Computed values

r2SCAN+rVV10 run on 1T-cobalt ditelluride finished: incompressibility = 54 GPa
Boltzmann equation in PET-OMat, on a structure that the potential relaxed and DFT didn't run on MnBi2O4 (P21/c), temperature: 300 finished: average phonon thermal conductivity at 300 K from Boltzmann transport with an ML potential = 1.11 W/m·K, κph at 300 K along the most thermally conductive direction, from the BTE using a machine learning potential (MLP) = 1.60 W/m·K, Boltzmann-transport lattice thermal conductivity κl along the poorest-conducting direction at 300 K from a machine-learned force field = 0.85 W/m·K, κL anisotropy (max/min) at 300 K from the phonon BTE with an ML potential = 1.89, isotopically pure mean κL at 300 K (MLIP, BTE) = 1.11 W/m·K, average phonon broadening relative to mode frequency at 300 K from the BTE with a machine-learning force field = 5.10 %
r2SCAN+rVV10 run on tin disulfide(0001) (R-3m) finished: γ_surf = 0.14 J/m^2
vdW-DF-cx run on indium bismuthide (P4/nmm) finished: cell volume per atom = 29.4 Å³ per atom; vs experimental value: volume 29.88 Å³/atom (diffraction)
HSE06 hybrid DFT run on ZnSi7P2 (P-4m2) finished: theoretical energy gap = 0.81 eV
r2SCAN meta-GGA run on Be7B3 (Im-3m), (111) surface finished: γ_surf = 1.07 J/m^2
AMSET without the carriers' screening of phonons (r2SCAN's bands fitted to HSE06's, with spin-orbit coupling) run on Ce2Pb2N2Se3 (R-3m), temperature: 600, bands: hse06, carriers: electrons, doping: 19 finished: μe (AMSET, 600 K) = 0.0 cm²/(V s), μe (AMSET, 600 K, second-best axis) = 0.0 cm²/(V s), POP share of the total electron scattering rate at 600 K (pure crystal) = 73 %, 1/τ_POP (electrons, pure crystal, 600 K) = 292.9 per ps, electron mobility at n = 10¹⁹ cm⁻³ and 600 K (AMSET) = 0.0 cm²/(V s), σ (AMSET, ne = 10¹⁹ cm⁻³, T = 600 K) = 0.00 S/cm
r2SCAN meta-GGA run on Mo7V3Se18 (R-3m) finished: enthalpy of formation = -0.76 eV per atom
r2SCAN meta-GGA run on PbNiCe (F-43m) finished: theoretical energy gap = 0.31 eV
HSE06 hybrid DFT run on Cs2MgSnTe4 (C2/c) finished: theoretical direct band gap = 1.42 eV, theoretical E_gap with SO coupling = 1.31 eV
at 0 K, r2SCAN run on TiSiO4 (Cmc21) finished: largest linear electro-optic coefficient at constant strain = 26.29 pm/V, constant-strain EO figure of merit n³r in the most favorable direction = 219.9 pm/V, largest clamped electro-optic figure of merit n³r/ε with ε along the field = 7.41 pm/V
r2SCAN meta-GGA run on GdMnCu4 (F-43m), (100) surface finished: γ_surf = 1.50 J/m^2
r2SCAN+rVV10 run on CoGeTe (P21/c) finished: density ρ = 8.09 g/cm^3, energy relative to competing phases = 1 meV atom⁻¹, E_coh = 4.01 eV per atom
HSE06 hybrid DFT run on LiGaSi2As4 (I-42m) finished: theoretical energy gap = 1.05 eV
HSE06 hybrid DFT run on Ca2MgS3 (P-3m1) finished: net spin moment = 0.00 μB/atom
r2SCAN+rVV10 run on NbTiS4 (P63/mmc) finished: maximum atomic magnetic moment μ_max = 0.42 μB, saturation magnetic polarisation Js = 0.00 T, absolute value of the spin polarization at EF = 0.00 %, FM stabilisation energy against the most favourable competing order = -10 meV per magnetic atom
r2SCAN+D4 run on ZrSc2N2 (P-3m1) finished: modulus of elasticity in shear = 72 GPa, elastic modulus (E) = 186 GPa
HSE06 hybrid DFT run on Sn2MgCaS4 (R-3m) finished: theoretical energy gap = 1.50 eV
optB86b-vdW run on SnC2NH8I3 (P1) finished: density ρ = 3.49 g/cm^3
r2SCAN meta-GGA run on MgSi3P2(112) (I-4m2) finished: valence band maximum below the vacuum level = 4.90 eV
AMSET without the carriers' screening of phonons (r2SCAN's bands fitted to HSE06's, with spin-orbit coupling) run on PaCe3Ba3KAs8 (R-3m), temperature: 600, bands: hse06, carriers: holes, doping: 19 finished: μp at 600 K from AMSET = 4 cm²/(V s), μh (AMSET, 600 K, second-best axis) = 4 cm²/(V s), POP share of the total hole scattering rate at 600 K (pure crystal) = 96 %, polar optical phonon scattering rate of holes in the pure crystal at 600 K = 185.9 per ps, μh (p = 10¹⁹ cm⁻³, 600 K, AMSET) = 4 cm²/(V s), electrical conductivity σ computed with AMSET for 10¹⁹ cm⁻³ hole doping at 600 K = 6 S/cm
BSE on r2SCAN run on Al10MgN2O19 (C2/m), element: N finished: BSE depth of the lowest-energy N K-edge XAS peak below the CBM = 5.5 eV, N K-edge XLD = 22.48 Mb
r2SCAN meta-GGA run on Zr2ScB4C (R-3m) finished: cell volume per atom = 10.9 Å³ per atom
r2SCAN meta-GGA run on CsGe8H (P2/m) finished: net spin moment = 0.00 μB/atom
r2SCAN+U run on Mg3MnO4 (Pm-3m) finished: incompressibility = 161 GPa
r2SCAN meta-GGA run on Na5C4S2 (P-3m1) finished: cell volume per atom = 18.9 Å³ per atom
phonons alone in r2SCAN, at 300 K run on Pt5Ge2 (C2/c) finished: mean free path of conduction electrons at 300 K with the r2SCAN meta-GGA = 5.1 nm
r2SCAN meta-GGA run on Be2NiCo(112) (P4/mmm), no spin finished: γ_surf = 3.15 J/m^2
HSE06 hybrid DFT run on Sn6Zn7K4Sb10 (R3m) finished: net spin moment = 0.00 μB/atom
r2SCAN meta-GGA run on Ga7Ni2Co (I4/mmm) finished: net spin moment = 0.00 μB/atom
r2SCAN meta-GGA run on SnTiO4(001) (Pnc2) (remark: may be polar) finished: γ_surf = 1.53 J/m^2
r2SCAN meta-GGA run on Ag9Ti4C3 (R-3m) finished: incompressibility = 122 GPa